DFT results

Calculations on rock-salt ScSb (Fm-3m) with r²SCAN yield a cell volume per atom of 25.5 Å³/atom. Experiment gives it a volume of 25.05 Å³/atom (diffraction).
Calculations on chalcopyrite silver gallium ditelluride with LDA yield a calculated lowest direct band-gap energy E_dir of 0.257 eV. As measured, it has a band gap of 1.32 eV (chalcopyrite, direct).
Calculations on cubic ordered Na0.25Li0.75Cl (Pm-3m, no. 221) with GGA-PBEsol yield a cell volume per atom of 17.9 Å³/atom.
With LDA, we obtain for rhombohedral BaHgO2 (R-3m, no. 166) a cell volume per atom of 22.5 Å³/atom. As measured, BaHgO2 (P6322) has a volume of 20.59 Å³/atom (diffraction).
With GGA-PBEsol, we obtain for TiTaRu2 (P4/mmm) a formation energy per atom of -0.53 eV/atom.
With GGA-PBEsol, we obtain for ZB indium monophosphide (at 8 GPa) a m_h* (harmonic average over directions) of 0.168 mₑ, a G_H of 30.28 GPa, a polycrystalline Young's modulus (Hill) of 82.64 GPa, a C11 of 126.0 GPa and a C12 of 89.49 GPa. In experiments on InP (sphalerite, F-43m) at ambient pressure, the hole mass is 0.4 m_e. In experiments on InP (zinc-blende, F-43m) at ambient pressure, the C11 is 102.2 GPa (single crystal, 298 K, average of three measurements, ultrasound velocity). In experiments on InP (zincblende, F-43m) at ambient pressure, the shear modulus is 36.5 GPa (isotropic polycrystal average), the Young's modulus is 93.8 GPa (isotropic polycrystal average) and the C12 is 56.1 GPa (300 K).
Calculations on beta-elemental tin (under biaxial strain of -2.4% in the (001) plane) with r²SCAN yield a density of states within about 0.2 eV of the Fermi energy of 0.408 states/eV per atom, an average electron speed at the Fermi level of 13.58 10⁵ m/s, an intraband plasma frequency ω_p (isotropic average) of 9.162 eV, an ab-plane unscreened plasma frequency of 9.350 eV, a Drude plasma frequency for light polarized along c of 8.774 eV and an orientation-averaged ρλ product of 8.635 10⁻¹⁶ Ω m².
Calculations on hexagonal boron nitride (P-6m2, no. 187) (under biaxial strain of -1% in the (0001) plane) with LDA (VWN) yield a calculated lowest direct band-gap energy E_dir of 4.356 eV. Experimentally, BN (hexagonal (layered), P63/mmc) has a smallest direct gap of 6.42 eV (film, 300 K, photocurrent excitation spectroscopy).